Within r²SCAN, In2AgLiTe4 in I-4 is found to have a hole effective mass (harmonic mean over directions) of 0.326 m0.
Within r²SCAN, ordered CsSnBr0.5Cl2.5 in Cm is found to have a mean distance between the tin site and the 6 closest atoms of 2.923 Å.
CsRb2TeH in P4/mmm was studied in r²SCAN, where its volume equals 37.6 Å^3/atom.
Within HSE, Ca2RuNiGe2 in P-4m2 is found to have a calculated Eg of 0.00 eV.
Experiment gives ScRbO2 (P63/mmc) a volume of 14.63 Å³/atom (diffraction). Within GGA-PBEsol, ScRbO2 in P63/mmc is found to have a volume of 14.4 Å^3/atom.
Within HSE, Mg5In in P4/mmm is found to have an E_f of -0.03 eV per atom.
Al6SbAs5 in Cm was studied in optB86b-vdW (remark: doubtful: it includes the strain energy of another functional's geometry), where its E_f equals -0.18 eV per atom.
GaBNAs in P3m1 was studied in HISS, where its calculated Eg equals 0.94 eV.
B19 IrW (+1.6% equibiaxial strain in (001), other strain components zero) was studied in HSE, where its lowest optical-branch frequency at the BZ center (negative for an imaginary mode) equals 41.50 cm-1.
Tl2Mg6N in Fm-3m was studied in HSE, where its D(E) averaged from about 0.2 eV below to about 0.2 eV above EF equals 0.383 states/eV per atom.
Within GGA-PBEsol, Al2In2NSb3 in P3m1 is found to have a lowest optical-branch frequency at the BZ center (negative for an imaginary mode) of 26.52 cm-1.
Measurements on BP (F-43m) find a smallest direct gap of 4.25 eV (film, photo- and electroreflectance). Within RS-DDH, zinc blende BP in F-43m (+3% [001]/[110] shear strain) is found to have a calculated smallest direct gap of 3.757 eV.